Calculated properties

## Al2PN in P4/mmm
PBEsol results
atomic volume: 12 Å^3/atom

## Ge7C in Cm
r²SCAN results
atomic volume: 20 Å^3/atom

## Zr2VC3 in P-3m1, constrained to the Ta2VC3 lattice
PBEsol results
N(E) within ~0.2 eV of E_F: 0.377 states/eV per atom
ħω_p (directional average): 3.978 eV
ħω_p,ab: 3.571 eV
ω_p ∥ c: 4.686 eV
bulk resistivity × MFP, directional mean: 12.55 10⁻¹⁶ Ω m²
in-plane ρ_0 × λ (⊥ c): 15.87 10⁻¹⁶ Ω m²

## NaInO2 in I-42d
M05 results
calculated bandgap energy: 3.9 eV
lab value: NaInO2 (R-3m): band gap 3.85 eV (powder, diffuse reflectance)

## Cs4TlI4Cl in I4
HSE06 results
remark: without LO-TO splitting
highest phonon wavenumber at q = 0 (without LO–TO splitting): 101 1/cm

## GeSn2 in P3m1
HISS results
N(E) within ~0.4 eV of E_F: 0.053 states/eV per atom

## zinc aluminum selenide in I-42m, (110) biaxial strain, ε = -2%
PBEsol+U results
strain energy E_s: 6.538 meV per atom
mean in-plane stress σ_∥ (positive = tensile): -2.241 GPa

## Na3TaS2Se2 in Fmm2
LDA results
E_f: -1.1 eV/atom

## GaPbIO6 in P312, (0001) biaxial strain, ε = +0.5%
PBEsol results
calculated smallest valence-to-conduction band gap at the same k-point: 1.947 eV

## Ti6SiSn2 in P-62m
PBEsol results
remark: without LO-TO splitting
highest phonon wavenumber at q = 0 (without LO–TO splitting): 468 1/cm

## CsSnO6I in P312
PBE0+SOC results
wavenumber of the lowest-lying optical phonon at the Brillouin zone centre (negative if imaginary): 50.96 1/cm

## HfTiPd4Al2 in P-6m2
PBEsol+DMFT results
calculated bandgap energy: 0.0 eV